Simulation summary

Compound & Space group & System & expt. & Method & Remark & Volume [Å3/atom] \\
\hline
Bi$_3$AuO$_6$ & #10 & - & - & TM & - & 15.2 \\
Ti3ZrBi2P2 & P3m1 & - & - & HSE & - & 19.2 \\
body-centered cubic K & - & - & volume 75.62 Å³/atom (diffraction) & WC & - & 72.6 \\
SrHg$_4$As$_2$ & #166 & - & - & r²SCAN & - & 25.5 \\
Ni$_3$RuY$_4$ & #139 & +0.75% biaxial strain in the (001) plane & - & r²SCAN & - & 19.4 \\
KVBr6 & F-43m & - & - & HSE & - & 35.6 \\
AlCr$_2$Ta$_2$C$_3$ & #194 & - & - & MACE-MPA-0 (machine-learned potential) & - & 11.3 \\
C$_{22}$H$_{12}$N$_2$O$_2$S & #2 & at 1.5 GPa & C22H12N2O2S (P-1) at ambient pressure: volume 10.21 Å³/atom (173 K, diffraction) & r2SCAN+D3(BJ) & - & 9.0 \\
Cr2Co3Cu & P4/mmm & - & - & PET-OMat-S (machine-learned potential) & - & 10.9 \\
HgCu$_2$SiS$_4$ & #121 & at 8 GPa & - & r²SCAN & - & 17.7 \\
LaLuO3 & P2/c & - & - & SevenNet-0 (machine-learned potential) & - & 14.6 \\
Ti$_2$PdNi & #6 & - & - & MACE-MPA-0 (machine-learned potential) & doubtful & 14.6 \\
C$_5$H$_4$N$_2$Se$_2$ & #11 & - & - & r2SCAN+D3(BJ) & - & 11.8 \\
NpI$_3$ & #176 & - & - & HISS & - & 38.7 \\
IrMo$_3$Ta$_4$ & #47 & +1.6% biaxial strain in the (001) plane & - & r2SCAN+SOC & - & 16.7 \\
SnAl2GeP4 & Fmm2 & - & - & GGA-PBEsol & - & 20.7 \\